Calculated properties

- ZrTiS<sub>2</sub>Se<sub>2</sub> in P-3m1: LDA (remark: doubtful) density of states within about 0.4 eV of the Fermi level 0.289 states/eV per atom
- L12 Ni<sub>3</sub>Pd (111) surface, 8.4 Å thick film: PBE magnetic moment 0.6 μB/atom
- ordered Ta<sub>0.5</sub>Nb<sub>0.5</sub>C in R-3m: PBEsol lattice constant a 3.144 Å, lattice constant c 15.41 Å
- hcp cadmium (10-10) surface, 15.2 Å thick film: PBEsol work function 4.1 eV [expt.: Cd (P63/mmc): work function = 4.08 eV]